perovskite CaNiH3
functional: DFT (PBE)
mean atomic volume: 8.8 Å3/atom
expt.: volume 8.96 Å³/atom (diffraction)

CdZnSiTe4 [Ama2]
functional: PBE0@PBE
computed band gap: 2.68 eV

In5GaSe6, two-dimensional (2D) nanosheet
functional: optB86b-vdW
remark: doubtful
VBM depth below vacuum: 5.97 eV

HfZrTi2W8 [P3m1], -2.4% biaxial strain in the (0001) plane
functional: DFT (r2SCAN)
mean atomic volume: 17.3 Å3/atom

hexagonal MoP, -0.8% (0001) biaxial strain
functional: DFT (LDA)
remark: without LO-TO splitting
highest Γ-point phonon frequency: 426 cm-1
expt.: unstrained MoP (P-6m2): highest zone-centre phonon 409 cm⁻¹ (single crystal, Raman at room temperature)

TiSiC2 [P3m1], +1% uniaxial strain along [0001], other dimensions held
functional: DFT (PBEsol)
remark: doubtful
ε(0): 23.5

CdHgZn3Se5 [Imm2]
functional: PET-MAD-S 1.6 (machine-learned potential)
formation energy per atom: -0.71 eV atom⁻¹

Hg3S2Se [P-3m1]
functional: PET-OMAD-S (machine-learned potential)
lowest Γ-point phonon frequency excluding acoustic modes (imaginary reported as negative): -92.07 cm-1